r2SCAN+D4 run on strontium azide (space group Fddd) finished: energy of formation = -0.3 eV per atom [experiment: formation enthalpy 8.8 kJ/mol (298 K)]
MS2 run on fluorite-type titanium hydride finished: energy of formation = -0.6 eV per atom [experiment: formation enthalpy -144.4 kJ/mol (powder, experimental value quoted from a compilation)]
optB86b-vdW run on Cs2TlAgBr6 (space group Fm-3m) finished: volume = 34 Å³ per atom
r2SCAN meta-GGA run on B2 CoTi (space group Pm-3m) finished: energy of formation = -0.4 eV per atom [experiment: formation enthalpy -82.6 kJ/mol (298 K, direct synthesis calorimetry)]
r2SCAN+rVV10 run on RbPSe6 (space group Pca2_1) finished: lattice constant a = 11.792 Å, lattice constant b = 6.852 Å, lattice constant c = 11.414 Å [experiment: a = 11.776, b = 6.858, c = 11.46 Å (293 K, diffraction, on the paper's own axes)]
B3LYP run on Ag2Lu (space group I4/mmm) finished: lattice constant a = 3.719 Å, lattice constant c = 9.311 Å [experiment: a = 3.628, c = 9.113 Å (MoSi2 type)]
rev-vdW-DF2 run on LuLa3Se6 (space group Pnnm) finished: energy of formation = -2.0 eV per atom
vdW-DF2 run on α-quartz-type gallium arsenate finished: volume = 15 Å³ per atom [experiment: volume 13.63 Å³/atom (293 K, diffraction)]
vdW-DF-cx run on β-lead fluoride finished: longitudinal speed of sound = 3.64 km/s, transverse speed of sound = 1.72 km/s, Debye temperature = 222 K [experiment: longitudinal speed of sound 3.431 km/s (fluorite, 300 K, Hill average of single-crystal elastic constants, ultrasonic pulse), transverse speed of sound 1.717 km/s (fluorite, 300 K, Hill average of single-crystal elastic constants, ultrasonic pulse), Debye temperature 218.8 K (fluorite, single crystal, 298 K, from elastic constants, from Hill average velocities, resonance)]
revPBE+D3 run on rock-salt calcium telluride (space group Fm-3m) finished: energy of formation = -1.7 eV per atom [experiment: formation enthalpy -63 kcal/mol]
r2SCAN+D3 run on Al4BaSe7 (space group Pc) finished: volume = 26 Å³ per atom [experiment: volume 25.32 Å³/atom (93 K, diffraction)]
r2SCAN meta-GGA run on Fe4LaSb12 (space group Im-3) finished: volume = 23 Å³ per atom
revPBE+D3 run on zinc-blende gallium nitride finished: volume = 11 Å³ per atom [experiment: GaN (P63mc): volume 11.52 Å³/atom (diffraction)]
r2SCAN0 run on C15 YIr2 (space group Fd-3m) finished: energy of formation = -0.9 eV per atom [experiment: formation enthalpy -178.2 kJ/mol (powder, direct synthesis calorimetry at 1473 K)]
vdW-DF-cx run on GdK3F6 (space group P2_1/c) finished: volume = 19 Å³ per atom
OFR2 run on Ni2TiSn (space group Fm-3m) finished: volume = 14 Å³ per atom [experiment: volume 14.11 Å³/atom (diffraction)]
r2SCAN+D4 run on Pb2V2O11Se2 (space group P-1) finished: volume = 14 Å³ per atom [experiment: volume 14.04 Å³/atom (293 K, diffraction)]
MACE-MPA-0 (a learned potential that was trained on PBE), at its own relaxed structure and not DFT's run on C15 Ir2Ho finished: volume = 18 Å³ per atom [experiment: volume 17.60 Å³/atom (diffraction)]
PBE0 run on double perovskite barium magnesium tungstate (remark: of the electrons alone, at long wavelengths) finished: refractive index = 2.00, birefringence = 0.000
HSE06+D3 run on monoclinic copper germanium sulfide finished: volume = 18 Å³ per atom
rVV10 run on rock-salt europium telluride finished: isotropic shear modulus = 24.3 GPa, isotropic Young's modulus = 59.9 GPa, isotropic Poisson's ratio = 0.232, elastic constant C11 = 99.2 GPa, elastic constant C12 = 6.3 GPa, elastic constant C13 = 6.3 GPa [experiment: C11 93.6 GPa (77.6 K), C12 6.7 GPa (single crystal, 77.6 K, ultrasonic velocities)]
DFT (PBE) run on EuKGeS4 (space group P2_1) (remark: the same as without the splitting, since it is a metal in PBE) finished: highest phonon at Γ with LO-TO splitting = 388 cm⁻¹
vdW-DF2 run on Cs2Sb (space group Pnma) finished: volume = 54 Å³ per atom [experiment: volume 46.27 Å³/atom (diffraction)]
rVV10 run on CsErZnTe3 (space group Cmcm) finished: volume = 36 Å³ per atom [experiment: volume 35.01 Å³/atom (153 K, diffraction)]
r2SCANh run on Bi2PbS4 (space group Pnma) (remark: it relaxed far from the starting structure) finished: energy of formation = -0.5 eV per atom
DFT-LDA run on B20 CoSi (space group P213) finished: volume = 10 Å³ per atom
SCAN run on calcium metavanadate (space group C2/m) finished: energy of formation = -2.9 eV per atom [experiment: formation enthalpy -2329.3 kJ/mol, or -2.6824 eV/atom (single crystal, 298 K)]
evGW0 run on clausthalite (lead selenide), lattice parameters and atomic positions from r2SCAN+rVV10 finished: theoretical band gap = 0.9 eV [experiment: band gap 0.27 eV (cubic, 300 K)]
HSE06 hybrid DFT run on perovskite sodium manganese trifluoride finished: isotropic shear modulus = 28.6 GPa, isotropic Young's modulus = 74.7 GPa, isotropic Poisson's ratio = 0.305, elastic constant C11 = 118 GPa, elastic constant C12 = 41.1 GPa, elastic constant C13 = 50.3 GPa
r2SCAN0 run on orthorhombic perovskite terbium scandate finished: lattice constant a = 5.700 Å, lattice constant b = 7.885 Å, lattice constant c = 5.416 Å [experiment: a = 5.73, b = 7.916, c = 5.464 Å (orthorhombic perovskite, Pnma setting, powder X-ray diffraction, on the paper's own axes)]
revPBE run on Co3Lu (space group R-3m) finished: spin moment of Lu = 0.18 μB, spin moment of Co = 1.57 μB
vdW-DF2 run on skutterudite Os4CeP12 finished: net moment = 0.0 μB per atom